DFT results

(010) ordered In0.5Al0.5P surface (space group Cm, #8), film thickness 6.0 Å
functional: HSE06@PBE
EA: 4.12 eV

(110) zinc-blende FeN surface, film thickness 7.4 Å
functional: SevenNet-0 (machine-learned potential)
surface energy σ: 1.08 J/m²

PdCd3 (space group Pm-3m, #221), neutral palladium interstitial (Pd_i), cell size N_atoms = 32
functional: r²SCAN
mean density of states in a window of roughly ±0.4 eV centred on EF: 0.303 states/eV per atom

GeBiSbTe2Se2, isolated sheet
functional: HSE06@PBE
ionisation energy: 5.73 eV

(100) ordered Na0.5Li0.5C surface (space group Imm2, #44), film thickness 6.1 Å
functional: HSE06@PBE
EA: 1.40 eV

YSc2AlN4 (space group Cm)
functional: PBEsol
remark: doubtful: the gap is so narrow that the bands may be inverted
CBM effective mass: 0.25 m0

rhombohedral GeSe (space group R3m)
functional: HSE06@PBE
calculated minimum vertical band gap: 0.379 eV
observed: GeSe (orthorhombic layered, Pnma): smallest direct gap 1.21 eV (300 K, photoreflectance)

B2 FeCo (space group Pm-3m, #221)
functional: revPBE
remark: doubtful
mean density of states in a window of roughly ±0.4 eV centred on EF: 0.637 states/eV per atom
DOS spin polarization near EF: -52.93 %

(11-20) Ni2GaAl2 surface (space group P3m1, #156), film thickness 8.0 Å
functional: LDA
remark: doubtful
mean density of states in a window of roughly ±0.2 eV centred on EF: 0.450 states/eV per atom

BiAsF10 (space group P4/m)
functional: LDA
CBM effective mass: 1.13 m0

NiGa2S4 (space group P-3m1, #164)
functional: PBE+D2
remark: not the ground state
max. atomic spin moment ms: 1.285 μB

(0001) ordered Hf0.25Zr0.75 surface (space group P63/mmc, #194), film thickness 10.2 Å
functional: PBEsol
mean NN distance: 3.008 angstrom
distance between the top and bottom atomic planes of the slab: 7.454 angstrom
shortest interatomic distance: 3.007 angstrom

YInSc5N7 (space group Cm)
functional: TPSS
calculated band gap: 0.44 eV

Pt7Au (space group Fm-3m, #225)
functional: r²SCAN
bulk modulus K: 256 GPa

W3MoS5Se3 (space group Cm, #8)
functional: PBE+D3(BJ)
a-axis length: 25.36 angstrom
b-axis lattice constant: 3.199 angstrom
lattice parameter c: 5.538 angstrom

(001) WGe surface (space group P213, #198), film thickness 12.5 Å
functional: PBE
E_vac − EF: 4.35 eV